DFT results

[MS-B86bl] tetragonal IrW2Ta2 [No. 139]: calculated band gap = 0.00 eV
[r²SCAN+D4] BiSeI [C2/m]: average electron effective mass = 0.23 m₀
[DFT-HSE06] Cu6As2O6SeS [R3] (remark: doubtful: it relaxed to a cell whose proportions differ from the given one's by over 8%): heat of formation = -0.38 eV per atom
[mBJ] trigonal SnCd2S3 [No. 164]: average electron effective mass = 0.27 m₀
[DFT-PBEsol] orthorhombic tantalum(V) oxide [No. 59]: V/N = 13.8 Å³ per atom; vs measured: Ta2O5 (Pmmm): volume 12.73 Å³/atom (diffraction)
[DFT-PBEsol] monoclinic KSbO2 [No. 15]: V/N = 18.6 Å³ per atom
[DFT-r2SCAN] tetragonal SnGa4Sb2Te [No. 121], at a pressure of 2 GPa: V/N = 28.3 Å³ per atom
[evGW@r²SCAN] monoclinic PbCa2SrTe2Se2 [No. 10]: calculated band gap = 3.17 eV